Calculated properties

crystal & space group & case & functional & remark & ΔH$_f$ [eV per atom] & observed \\
\hline
Ru$_2$Co$_3$AgAl$_6$ & P-3m1, #164 & - & WC & doubtful: it includes the strain energy of another functional's geometry & -0.49 & - \\
tetragonal BiOBr & P4/nmm & sheet, 1 layer & r²SCAN+D3(BJ) & - & -1.32 & - \\
Y$_4$O$_4$BrCl$_3$ & I4mm, #107 & - & SevenNet-0 (machine-learned potential) & - & -3.08 & - \\
YAl3N4 & Cm & - & PET-OMAD-S (machine-learned potential) & - & -1.34 & - \\
TiPtSiGe & Pmc2$_1$, #26 & - & DFT-PBE & - & -0.49 & - \\
TlPbI$_3$ & Cmcm, #63 & - & AM05 & - & -0.70 & - \\
Li$_3$Sb & Pm-3m, #221 & - & DFT (LDA) & - & -0.49 & - \\
Zr$_3$WTiC$_5$ & R3m, #160 & - & DFT-r2SCAN & - & -0.82 & - \\
HfZrS2Se2 & Cm & sheet, 1 layer & DFT-r2SCAN & doubtful: it includes the strain energy of another functional's geometry & -1.68 & - \\
TaW & P2/m, #10 & - & SevenNet-0 (machine-learned potential) & - & -0.16 & - \\
GaAlO3 & Cm & - & DFT-r2SCAN & doubtful: it includes the strain energy of another functional's geometry & -2.67 & - \\
YCBr & C2/m, #12 & two-dimensional structure, 1 monolayer & MACE-MPA-0 (machine-learned potential) & doubtful: it includes the strain energy of another functional's geometry & -1.21 & - \\
zinc-blende SiGe & - & - & DFT-r2SCAN & doubtful: it includes the strain energy of another functional's geometry & 0.02 & - \\
InAlS3 & Cm & sheet, 1 layer & r²SCAN+D4 & doubtful: it includes the strain energy of another functional's geometry & -0.95 & - \\
Pd$_2$GeSi & P2$_1$/m, #11 & - & DFT-PBE & doubtful: it includes the strain energy of another functional's geometry & -0.44 & - \\
Ni$_2$GeSi & P2$_1$/m, #11 & - & DFT-PBEsol & doubtful: it includes the strain energy of another functional's geometry & -0.47 & - \\
IrRuRh3NiAl6 & Fmmm & - & SevenNet-l3i5 (machine-learned potential) & - & -0.97 & - \\
In2GaSe3 & Cm & - & DFT (LDA) & doubtful: it includes the strain energy of another functional's geometry & -0.50 & - \\
PdInSn$_2$ & P-3m1, #164 & - & DFT-PBEsol & - & -0.31 & - \\
tetragonal LiInO$_2$ & - & - & rVV10 & doubtful: it includes the strain energy of another functional's geometry & -1.87 & - \\
Al3GaP3As & Amm2 & - & PET-OMat-S (machine-learned potential) & - & -0.54 & - \\
Sb$_4$SSe$_2$Te$_3$ & Cm, #8 & - & PBE+D3(BJ) & - & -0.19 & - \\
Ba$_2$SrTiMoO$_8$ & R3m, #160 & - & DFT-PBE & - & -2.77 & - \\
Rb$_4$PdPtC$_4$ & C2/m, #12 & - & DFT-PBEsol & - & 0.02 & - \\
NbWS$_2$Se$_2$ & Cm, #8 & two-dimensional structure, 1 monolayer & PBE+D3(BJ) & - & -0.76 & - \\
ScTiBiAlO6 & R3 & - & SevenNet-0 (machine-learned potential) & - & -2.59 & - \\
Al$_3$In$_2$GaSe$_6$ & - & two-dimensional structure & optB86b-vdW & doubtful: it includes the strain energy of another functional's geometry & -0.57 & - \\
Hf$_2$TiS$_6$ & C2/m, #12 & two-dimensional structure, 1 monolayer & PBE+D3(BJ) & - & -1.49 & - \\
HfZrNbGeO$_8$ & P222, #16 & - & revTPSS & doubtful: it includes the strain energy of another functional's geometry & -2.79 & - \\
Sb2Se2Te & R3m & sheet, 1 layer & PET-MAD-S 1.6+D3(BJ) (machine-learned potential) & - & -0.18 & - \\
MgCuAl$_2$ & Cmcm, #63 & - & DFT-PBEsol & - & -0.19 & formation enthalpy = -63.3 kJ/mol \\
In$_4$GaB$_3$Al$_2$Sb$_{10}$ & C2, #5 & - & DFT-r2SCAN & - & 0.07 & - \\